Simulation summary

Calculations on AlIn3Sb2Bi2 [Fmm2, no. 42] (+2% uniaxial strain parallel to [010]) with MACE-MPA-0 (machine-learned potential) yield an energy difference ΔE with respect to the unstrained lattice of 0.647 meV/atom and an applied uniaxial stress (σ > 0 for tension) of 0.319 GPa.
With PBEsol, we obtain for VNbO4 [I4_1md, no. 109] (antiferromagnetic order between adjacent (001) planes) a net magnetization of 0.00 μB/atom.
With SevenNet-l3i5 (machine-learned potential), we obtain for BeCo2O3 [Imm2, no. 44] (-1% biaxial strain parallel to (001)) an energy difference ΔE with respect to the unstrained lattice of 0.562 meV/atom and a direction-averaged in-plane stress σ_ip (positive for tension) of -0.873 GPa.
With rigid-ion Morse (force field), we obtain for MgSnO3 [R32, no. 155] (under uniaxial strain of +2.4% in the [11-20] direction, other dimensions fixed) an energy difference ΔE with respect to the unstrained lattice of 5.169 meV/atom and an applied uniaxial stress (σ > 0 for tension) of 5.942 GPa.
Calculations on SnWMoSe6 [P3m1] with r2SCAN+rVV10 (remark: doubtful) yield an average DOS within approximately ±0.2 eV of the Fermi level of 0.296 states/eV per atom.
With PBE+D3(BJ), we obtain for 1T-HfS2 (-1% biaxial strain parallel to (0001)) a cell volume per atom of 21.2 Å³ per atom.
Experimentally, Co (Fm-3m) has a bulk modulus of 182 GPa (300 K). With EAM (force field), we obtain for Co [Fm-3m, no. 225] a bulk modulus B of 176 GPa.
With PBE, we obtain for Nb3Co3Ge2Si [P-6] a calculated bandgap energy of 0.00 eV.
Calculations on TaMo3S7Te [Cm, no. 8] (-1.5% biaxial strain parallel to (100)) with PBE+D3(BJ) (remark: doubtful) yield an average DOS within approximately ±0.4 eV of the Fermi level of 0.278 states/eV per atom.
Calculations on ordered Hf0.25Zr0.75N [Pm-3m, no. 221] with PBEsol (remark: without LO-TO splitting) yield an ω_max(Γ) of 509 1/cm.
Calculations on a 2D sheet of NbMoSe4 with LDA (VWN) yield a calculated bandgap energy of 0.00 eV.
Calculations on Sr3Zr2O7 [I4/mmm, no. 139] with SevenNet-l3i5 (machine-learned potential) yield a cell volume per atom of 15.5 Å³ per atom.
In the lab, unstrained LaAlO3 (pseudocubic perovskite, R-3c) shows a density of 6.51 g/cm³ (single crystal, 298 K). With PBEsol, we obtain for cubic LaAlO3 [Pm-3m] (-1.5% biaxial strain in the (001) plane) a ρ of 6.750 g/cm3, an average distance from each atom to its closest neighbor of 2.021 Å, a shortest O–neighbor distance in the first coordination shell of 1.857 Å, a d_max from O to its first coordination shell of 1.907 Å and a lattice strain Δd/d_0 of the (001) planes of 1.129 %.
With WC, we obtain for ordered NiSi0.25Ge0.75 [Pm, no. 6] (+2.4% shear, axes [001] and [100]) an average DOS within approximately ±0.2 eV of the Fermi level of 0.285 states/eV per atom.
With PBE, we obtain for a 2D sheet of ordered In0.75Ga0.25S (biaxial in-plane strain ε = -1%) (remark: doubtful) an ionization potential (IP) of 6.46 eV.
With r2SCAN, we obtain for ZnGeTe2 [P4/mmm] a cell volume per atom of 24.9 Å³ per atom.
With PBEsol, we obtain for Ge5Si [Imm2, no. 44] (-3% uniaxial strain parallel to [100]) a lowest zone-center optical phonon frequency (negative if imaginary) of 72.92 1/cm.
With PBEsol, we obtain for Hf3TiO8 [P-43m] a cell parameter a of 5.014 Å, a ρ of 9.370 g/cm3 and an average distance from each atom to its closest neighbor of 1.988 Å.
With EAM (force field), we obtain for TaW4 [C2/m, no. 12] (-2.4% biaxial strain parallel to (001)) a cell volume per atom of 15.8 Å³ per atom.
With PET-OMat-S (machine-learned potential), we obtain for LiGaAs2O7 [C2] a cell volume per atom of 11.9 Å³ per atom.
In experiments on BaMnO3 (P63cm), the ordered moment is 1.31 μB (for Mn, at 1.7 K, by neutron diffraction, on a powder). With PBEsol, we obtain for 4H-BaMnO3 [P63/mmc] (remark: not the ground state) a largest local magnetic moment (spin contribution) of 2.388 Bohr magnetons.
Calculations on rock-salt VC [Fm-3m] with WC yield a density of states at the Fermi energy of 0.570 states/eV per atom and a mean Fermi speed of 4.637 10⁵ m/s.
With r2SCAN+rVV10, we obtain for pyrochlore Y2Zr2O7 (-2.4% biaxial strain parallel to (001)) a cell volume per atom of 12.6 Å³ per atom.
Experiment gives GaN (P63mc) a band gap of 3.36 eV (300 K, direct). With PBE, we obtain for GaN a calculated bandgap energy of 1.96 eV.
Calculations on rock-salt InN [Fm-3m, no. 225] (ε_biax = +2.4% in the (001) plane, all other strains zero) with RPBE (remark: doubtful) yield an average DOS within approximately ±0.2 eV of the Fermi level of 0.051 states/eV per atom.
Calculations on CuCoNiF6 [P4_2nm, no. 102] with PBE+U yield a cell parameter a of 4.679 Å and a c-axis lattice parameter of 9.629 Å.
With HSE06@PBE, we obtain for a sheet of AlBAs2 an ionization potential (IP) of 5.44 eV.
Calculations on NaLaBi [I4/mmm] with PBE yield a ρ of 5.604 g/cm3, an average distance from each atom to its closest neighbor of 3.296 Å, a cell parameter a of 5.032 Å, a c-axis lattice parameter of 17.36 Å and an average distance from the Na site to its 13 nearest neighbors of 3.936 Å.
With r2SCAN, we obtain for SrMg2Bi2 [P-3m1] a bulk modulus B of 37 GPa.
With SevenNet-0 (machine-learned potential), we obtain for SnS2 [I4/m] a cell volume per atom of 28.2 Å³ per atom.
With optB86b-vdW, we obtain for CaCoNiP2 [I-4m2, no. 119] a net magnetization of 0.14 μB/atom.
With r2SCAN, we obtain for hcp Hf [P6_3/mmc, no. 194] (ε_biax = +1.5% in the (10-10) plane, all other strains zero) an average DOS within approximately ±0.2 eV of the Fermi level of 0.678 states/eV per atom, a mean Fermi speed of 4.535 10⁵ m/s, an energy difference ΔE with respect to the unstrained lattice of 7.853 meV/atom and a direction-averaged in-plane stress σ_ip (positive for tension) of 3.693 GPa.